Simulation summary

compound	symmetry	system	method	remark	volume [Å^3/atom]	observed
Sr2AgMg	Amm2	-	MS-PBEl	-	36.7	-
RbLaSnBr6 (rubidium lanthanum tin bromide)	P312	-1% (11-20) biaxial strain	GGA-PBEsol	-	40.3	-
Ga2AlP2As	P-3m1	-	GFN1-xTB (tight binding)	-	18.3	-
Au2AgZn intermetallic	P4/mmm	under an applied pressure of 12 GPa	BLYP	doubtful: it relaxed to a cell whose proportions differ from the given one's by over 8%	16.6	-
ordered InAs0.25Sb0.75	P3m1	-	HSE12+SOC	-	33.1	-
Be4CdTe5 (beryllium cadmium telluride)	I-4m2	-	DFT-LDA	-	23.7	-
AgAl3Bi2Te2 (silver aluminum bismuth telluride)	P-4m2	-	GGA-PBEsol	-	31.0	-
Ba3GeSn2O9	P-3m1	-	r²SCAN	-	13.3	-
Sr3ZnGa3Si2 (strontium zinc gallium silicide)	P-62m	-	r²SCAN	-	23.3	-
Co2RuSn	Fm-3m	-	GGA-PBEsol	-	13.5	-
rock-salt GaP	Fm-3m	-	HSE12s	-	16.7	GaP (F-43m): volume 20.24 Å³/atom (diffraction)
AuRhTe2 (gold rhodium telluride)	R-3m	-	MS1	-	26.6	-
ordered AlP0.75Sb0.25	Pmm2	-	PET-OMat-S (machine-learned potential)	-	22.9	-
MgNb2Ti intermetallic	P4/mmm	-	LAK	-	19.2	-
hexagonal zinc telluride	P6_3mc	+3% (11-20) biaxial strain	WC	-	28.8	unstrained ZnTe (P63mc): volume 27.59 Å³/atom (diffraction)
Pt2CuAl intermetallic	Cmmm	-	PET-OMAD-S (machine-learned potential)	-	13.6	-
InGaAl2Sb4	I-4	-	HSE	-	30.6	-
Sr2PtRh3 intermetallic	R-3m	-	HSE	-	19.0	-
TaIrGe (tantalum iridium germanide)	P-62m	-	optPBE-vdW	-	16.0	-
Pb2CGe	Fmm2	-	r²SCAN	-	27.6	-
BaSrMnTeO6	F-43m	-	HSE	not the ground state	13.5	-
RuCu intermetallic	Pmma	-	HSE12	-	12.8	-
Nb5In3 intermetallic	Cmmm	-	HSE	-	18.9	-
Cd3PClI2	Pm	-	MS-PBEl	-	36.7	-
ScSeH	P-6m2	-	MS2	-	13.8	-
HfW3C2As2	P3m1	-	MACE-MPA-0 (machine-learned potential)	-	13.6	-
ordered Sr0.5Ca0.5O	P4/mmm	-	rigid-ion Morse (force field)	-	15.3	-
Co2Sn3Ge	Pn-3m	-	GGA-PBEsol	-	18.0	-
Hg2PtCu3 intermetallic	P-3m1	-	HSEsol+SOC	-	14.6	-
WRuCu2 intermetallic	I-4m2	-	r²SCAN	-	13.1	-
Ti6SiAs	Pm-3	-	HSE	-	15.5	-
V6SiAs	Pm-3	-	PET-MAD-S 1.6 (machine-learned potential)	-	12.9	-